Simulation summary

According to HISS, orthorhombic Rh2CuAl3 (Cmmm) has an atomic volume of 13.1 A^3/atom.
In the lab, Ba2LaNbO6 (C2/m) shows a volume of 15.61 Å³/atom (300 K, diffraction). According to optB88-vdW, rhombohedral Ba2LaNbO6 (R-3) has an atomic volume of 16.5 A^3/atom.
At the DFT-r2SCAN level, tetragonal TiNi2Cu (P4/mmm) shows an atomic volume of 12.0 A^3/atom.
According to DFT-PBEsol, cubic InNiBi (F-43m) has an atomic volume of 21.3 A^3/atom.
At the HSE06+D3(BJ) level, monoclinic In2Ga2SSe3 (Pm) shows an atomic volume of 25.0 A^3/atom.
At the PET-MAD-S 1.6 (machine-learned potential) level, trigonal B2AsP (P3m1) ((2+2) SL) shows an atomic volume of 12.7 A^3/atom.
According to SevenNet-0 (machine-learned potential), tetragonal In2Pd3Zn (P4/mmm) has an atomic volume of 16.9 A^3/atom.
At the rev-vdW-DF2 level, trigonal BSe (P-3m1) shows an atomic volume of 16.5 A^3/atom.
According to GFN1-xTB (tight binding), Ge3C (P-4m2) has an atomic volume of 18.3 A^3/atom.
According to HSE12, tetragonal Sc2PN (P4/mmm) (pressure: 1.5 GPa) has an atomic volume of 15.0 A^3/atom.
At the DFT-PBEsol level, tetragonal Ag2CdGeS4 (I-42m) (ε_[100] = -1%, uniaxial) shows an atomic volume of 22.3 A^3/atom.
According to DFT-HSE06, tetragonal RhPdZnAl (P4mm) (ε_[110] = +3%, uniaxial) has an atomic volume of 13.8 A^3/atom.
According to SevenNet-0 (machine-learned potential), trigonal YMn2O6 (P-31m) has an atomic volume of 11.8 A^3/atom.
At the PET-OMat-S (machine-learned potential) level, orthorhombic Ga2SSe2 (Imm2) shows an atomic volume of 25.4 A^3/atom.
At the DFT-PBEsol level, hexagonal LiS (P-6m2) shows an atomic volume of 16.4 A^3/atom.
At the HISS level, tetragonal Ta2Nb2NiPd (P4mm) shows an atomic volume of 16.1 A^3/atom.